Simulation summary

We ran DFT (LDA) on SnGeSeTe (P4mm) (at 4.5 GPa) and found that its average volume per atom is 24 Å³/atom.
We ran DFT (r2SCAN) on EuPtSn2Si (#107) (remark: without LO-TO splitting) and found that its highest Γ-point phonon frequency is 372 1/cm.
When Cd4SnS5 (I4/mmm) (at 1 GPa) is calculated with DFT (r2SCAN), the volume change is -1.300 %.
When Pt2CoAl3 (#123) is calculated with MS0, the electronic density of states near the Fermi level (within about 0.2 eV) is 0.331 states/eV per atom.
We ran hybrid DFT (HSE06) on In2Al2P3Sb (#8) and found that its formation energy per atom is -0.4 eV/atom.
We ran PBEsol+SOC on L12 MnPt3 (#221) (ε_biax = -1.6% in the (110) plane) and found that its electronic density of states near the Fermi level (within about 0.2 eV) is 0.853 states/eV per atom, its max. atomic spin moment ms is 3.665 Bohr magnetons and its largest orbital moment magnitude on any atom is 0.021 Bohr magnetons. In the lab, unstrained MnPt3 (Cu3Au type, Pm-3m) shows an ordered moment of 3.64 μB (for Mn, ordered state).
When Zr2CS MAX phase (P63/mmc) (+3% biaxial strain in the (10-10) plane, other dimensions held) is calculated with AM05, the electronic density of states near the Fermi level (within about 0.2 eV) is 0.222 states/eV per atom.
We ran hybrid DFT (HSE06) on YCrO3 (R-3c) (on the lattice of LaCrO3) and found that its max. atomic spin moment ms is 2.476 Bohr magnetons. Experiment gives unstrained YCrO3 (orthorhombic perovskite, Pnma) an ordered moment of 2.45 μB (for Cr, 12 K, neutron powder diffraction).
When RbLiZn3O4 (Cm) is calculated with hybrid DFT (HSE06), the formation energy per atom is -1.5 eV/atom.
We ran DFT (PBEsol) on TaCu2 (#139) and found that its formation energy per atom is 0.1 eV/atom.
When Al2NP (#26) (ε_biax = -1% in the (010) plane) is calculated with DFT (PBEsol), the average volume per atom is 15 Å³/atom.
When Y2WN4 (#70) is calculated with hybrid DFT (HSE06), the calculated lowest direct band-gap energy E_dir is 2.228 eV.